Computed values

PBEsol run on TlGe₂Sb in I4̄2d, #122 (remark: without LO-TO splitting) finished: highest zone-center phonon frequency = 201 cm⁻¹
r²SCAN run on scandium hafnium oxide (Sc₂HfO₅) in C2/c, #15, lattice parameters set to Lu₂HfO₅ values finished: lowest optical phonon at the zone centre (negative if imaginary) = 90.51 cm⁻¹, mean electronic relative permittivity = 4.250, long-wavelength refractive index (mean over directions) = 2.062
HSE06 run on La2CoNiO6 in R-3, +3.6% shear strain between [11-20] and [1-100] finished: calculated band gap = 1.06 eV
r²SCAN run on RbO3Br in R3m finished: lattice constant a = 6.198 Å, lattice constant c = 8.061 Å, density = 3.964 g/cm³, mean distance to the nearest neighbour = 1.950 Å [expt.: a = 6.218, c = 8.099 Å (298 K, X-ray powder diffraction)]
DD-RSH-CAM run on Ge3HfO8 in Cmmm finished: calculated smallest direct gap = 5.350 eV
HISS run on Y-V-Ga compound YV₂Ga₂ in I4/mmm, #139, at a pressure of 10 GPa finished: volume = 16.1 Å³ per atom
PBEsol run on barium strontium niobium oxide (Ba₃SrNb₂O₉) in P3̄m1, #164 (remark: without LO-TO splitting) finished: highest zone-center phonon frequency = 820 cm⁻¹
HSE06 run on FeNi4Ge3 in P4/mmm (remark: doubtful) finished: formation energy = -0.12 eV per atom
rSCAN run on NiRhAl2 in P3m1, on the lattice of NiCuAl2 finished: density of states within about 0.2 eV of the Fermi level = 0.561 states/eV per atom, mean Fermi velocity = 4.257 10⁵ m/s
HSE06 run on V-Rh compound VRh₃ in Pm3̄m, #221, under uniaxial strain of +2.4% in the [001] direction finished: density of states within about 0.2 eV of the Fermi level = 0.387 states/eV per atom, mean Fermi velocity = 6.472 10⁵ m/s, energy relative to the unstrained cell = 7.740 meV/atom, uniaxial stress, positive in tension = 8.064 GPa
HSE06 run on Sn₆Si₃Ge in R3m, #160, at a pressure of 6 GPa finished: calculated band gap = 0.33 eV
mBEEF run on cesium hafnium nitride (CsHf₂N₃) in P3̄m1, #164 finished: volume = 15.1 Å³ per atom